formula & space group & observed & theory & result \\
\hline
Hg2CuCsS3 & P42/mmc & - & DFT-r2SCAN & atomic volume 25.7 Å³ per atom \\
LiNaKP & P21/m & - & LAK & calculated band-gap energy 1.36 eV \\
BiF3 & Ama2 & - & DFT-PBEsol & magnetization M 0.00 Bohr magnetons per atom \\
BeNaAs & P4/nmm & BeNaAs (P63/mmc): volume 18.85 Å³/atom (diffraction) & HSEsol & atomic volume 16.9 Å³ per atom \\